Computed values

Ru2Co4NiPtAl8 (I4/mmm) by DFT (r2SCAN) → formation energy from the elements -0.7 eV/atom
Ni$_4$Al (C2/m), $\mathrm{Pb_{Al}}$, substitution level 1/6 by r²SCAN+rVV10 → substitution energy E$_{sub}$ 2.6 eV
NiSi (Pmmn), $\mathrm{In_{Si}}$, substitution level 1/16 by DFT (r2SCAN) → mean density of states in a window of roughly ±0.4 eV centred on E$_F$ 0.247 states/eV per atom
Au3InSnBi (R3), neutral In-on-Bi antisite, 24-atom cell, from the pure elements by MACE-MPA-0 (machine-learned potential) → defect formation enthalpy ΔH$_f$ -0.3 eV
PtPd3Ni4 (I4/mmm), (100) surface, 7.5 Å film by PET-OMat-S (machine-learned potential) → surface energy 1.8 J m⁻²
GaS (R-3m) by hybrid DFT (HSE06) → computed largest gap near E$_F$ 2.416 eV, computed electronic gap between occupied and empty levels 2.416 eV [observed: GaS (3-layer polytype, R-3m): band gap = 2.55 eV (film, room-temperature photoluminescence)]
Mn$_4$FePtNi$_4$ (P4/m) by PET-OMat-S (machine-learned potential) (remark: without LO-TO splitting) → ω$_{max}$(Γ) 268 cm^-1
Sn$_2$STe (Pmc2$_1$), (010) face, slab thickness = 13.8 Å by hybrid DFT (HSE06) (remark: doubtful: the cells may differ in a second way, such as a distortion that only some of them made, so their differences needn't come from the stated change) → computed E$_{gap}$ 0.9 eV